Compound, Symmetry, Case, Functional, Calculated E_gap [eV], experimental value
hexagonal CuAg, "P6_3/mmc, hexagonal", at the lattice parameters of SnCu, HSE06, 0.00, -
tetragonal Ru2NbTi, "P4/mmm, tetragonal", shear strain of +3.6% between the [100] and [001] directions, revTPSS, 0.00, -
B-Ta2O5, C2/c, -, HSE06, 4.73, Ta2O5 (phase not stated): band gap 3.9 eV
monoclinic Rb3BAs2, "C2/c, monoclinic", P = 4.5 GPa, HSE06, 2.37, -
wurtzite-derived Mg2PN3, -, -, SOGGA11-X, 7.23, "band gap 5.0 eV (powder, diffuse reflectance)"
FeCoS2, P-4m2, -, HISS, 0.00, -
orthorhombic Pb3Ge5, "Amm2, orthorhombic", ε_biax = +1.5% in the (010) plane, HSE06, 0.00, -
orthorhombic TiGeO4, "Pmn2_1, orthorhombic", -, r2SCAN+D3(BJ), 2.10, -